{"formula": "InTlRb2Br4", "sg": "P2/m, no. 10", "xc": "r²SCAN+SOC", "V/N [Å³ per atom]": 39.2}
{"formula": "GeSn2", "sg": "P3m1, no. 156", "case": "+1.5% uniaxial strain parallel to [0001]", "xc": "r2SCAN meta-GGA", "V/N [Å³ per atom]": 31.4}
{"formula": "ZrMgTeO6", "sg": "P312, no. 149", "xc": "DFT (PBEsol)", "V/N [Å³ per atom]": 12.1}
{"formula": "TiZnN2", "sg": "I-42d, no. 122", "xc": "DFT-LDA", "V/N [Å³ per atom]": 11.5}
{"formula": "ZrHf2S6", "sg": "Cm, no. 8", "xc": "r2SCAN meta-GGA", "V/N [Å³ per atom]": 22.8}
{"formula": "WMgS4", "sg": "P2/c, no. 13", "xc": "HSE06 hybrid DFT", "V/N [Å³ per atom]": 20.4}
{"formula": "YSH", "sg": "P63/mmc", "xc": "SCAN+rVV10", "V/N [Å³ per atom]": 15.0}
{"formula": "Bi2CaO4", "sg": "C2/m, no. 12", "xc": "SevenNet-0 (machine-learned potential)", "V/N [Å³ per atom]": 18.0}
{"formula": "Ca3Sr3SiS8", "sg": "R-3m, no. 166", "xc": "SevenNet-0 (machine-learned potential)", "V/N [Å³ per atom]": 25.6}
{"formula": "In2Ga3P2As3", "sg": "Imm2", "case": "+1% biaxial strain in the (001) plane", "xc": "DFT (PBEsol)", "V/N [Å³ per atom]": 23.9}
{"formula": "CuV3N", "sg": "Pm-3m, no. 221", "xc": "r2SCAN meta-GGA", "V/N [Å³ per atom]": 11.6}
{"formula": "NaCl-type LaO", "case": "biaxial ε∥ = -3%, (001) plane", "xc": "LAK", "V/N [Å³ per atom]": 17.0}
{"formula": "CdTlFBr2", "sg": "P21/m, no. 11", "xc": "rVV10", "V/N [Å³ per atom]": 27.2}
{"formula": "Ga2ZnAg2", "sg": "P-3m1, no. 164", "xc": "r2SCAN meta-GGA", "V/N [Å³ per atom]": 17.9}
{"formula": "Pt8Ir3Co", "sg": "C2/m, no. 12", "xc": "HISS", "remark": "doubtful", "V/N [Å³ per atom]": 14.8}
{"formula": "Cd2MgSeTe2", "sg": "Imm2, no. 44", "xc": "OFR2", "V/N [Å³ per atom]": 31.4}
{"formula": "Ir2MoTa", "sg": "I-4m2, no. 119", "xc": "MACE-MPA-0 (machine-learned potential)", "V/N [Å³ per atom]": 15.6}
{"formula": "ordered Sc0.6Ga0.2In0.2N", "sg": "Imm2, no. 44", "xc": "PET-OMat-S+D3(BJ) (machine-learned potential)", "V/N [Å³ per atom]": 11.2}
{"formula": "SrNbO2", "sg": "R-3m", "xc": "DFT (PBEsol)", "V/N [Å³ per atom]": 12.7}
{"formula": "SnPb3S4", "sg": "Amm2, no. 38", "case": "biaxial ε∥ = -0.8%, (001) plane", "xc": "r²SCAN+rVV10", "V/N [Å³ per atom]": 25.0}
{"formula": "ZnPt3Ag2", "sg": "P4/mmm, no. 123", "xc": "r2SCAN meta-GGA", "V/N [Å³ per atom]": 15.5}
{"formula": "ordered SrRu2GeAs0.5P0.5", "sg": "Amm2, no. 38", "case": "biaxial ε∥ = -2%, (100) plane", "xc": "HSEsol+SOC", "V/N [Å³ per atom]": 17.5}
{"formula": "SnCr2", "sg": "I4/mmm, no. 139", "xc": "DFT (PBEsol)", "V/N [Å³ per atom]": 14.0}
{"formula": "CaAg2As2", "sg": "P-3m1", "xc": "r2SCAN meta-GGA", "V/N [Å³ per atom]": 22.2}
{"formula": "Mo3Ti", "sg": "P4/mmm, no. 123", "xc": "SG4", "V/N [Å³ per atom]": 15.3}
{"formula": "diamond-cubic Ge", "sg": "Fd-3m", "xc": "SOGGA", "V/N [Å³ per atom]": 22.5, "experiment": "volume 22.64 Å³/atom (298 K, diffraction)"}
{"formula": "B3N2P", "sg": "I-4m2", "case": "-0.75% biaxial strain in the (110) plane", "xc": "r2SCAN meta-GGA", "V/N [Å³ per atom]": 7.6}
{"formula": "MoV2TiS6", "sg": "R3, no. 146", "xc": "r2SCAN meta-GGA", "V/N [Å³ per atom]": 16.4}
{"formula": "PbPtAl2Sr", "sg": "Fmm2, no. 42", "xc": "N12", "V/N [Å³ per atom]": 22.4}
{"formula": "AgBSe2", "sg": "Cc, no. 9", "case": "at p = 4 GPa", "xc": "r2SCAN meta-GGA", "V/N [Å³ per atom]": 19.9}
{"formula": "A15 AuTa3", "xc": "TM", "V/N [Å³ per atom]": 17.5, "experiment": "volume 17.78 Å³/atom (diffraction)"}
{"formula": "ordered Sc0.4In0.4Al0.2N", "sg": "R3m, no. 160", "xc": "PET-OMat-S (machine-learned potential)", "V/N [Å³ per atom]": 11.5}